Calculated properties

HISS gives magnesium metagermanate in P2$_{1}$/m (under biaxial strain of +3.6% in the (001) plane, other dimensions fixed) a calculated smallest direct gap of 6.131 eV. In experiments on unstrained MgGeO3 (Pbca), the optical gap is 5.68 eV (polycrystal, 295 K, diffuse reflectance).
rev-vdW-DF2 gives HgTlFCl$_{2}$ in P2$_{1}$/m a calculated smallest direct gap of 2.366 eV.
LC-ωPBE predicts that Si$_{2}$C$_{3}$ in C2/m has a calculated smallest direct gap of 7.769 eV.
HSE06+D3(BJ) gives Sb$_{3}$InSe$_{2}$S$_{2}$Te$_{2}$ in Cm a calculated smallest direct gap of 0.787 eV.
evGW0@r2SCAN gives ZrSrSO$_{6}$ in P312 a calculated smallest direct gap of 4.735 eV.
HSE gives tetragonal zircon bismuth orthovanadate a calculated smallest direct gap of 3.765 eV.
GW (G₀W₀@r2SCAN) gives hcp argon in P6$_{3}$/mmc a calculated smallest direct gap of 13.60 eV. Experiment gives Ar (Fm-3m) a band gap of 14.2 eV (exciton series limit in absorption and reflection).
GGA-PBEsol gives SnGe$_{2}$Te$_{6}$ in C2/c a calculated smallest direct gap of 0.471 eV.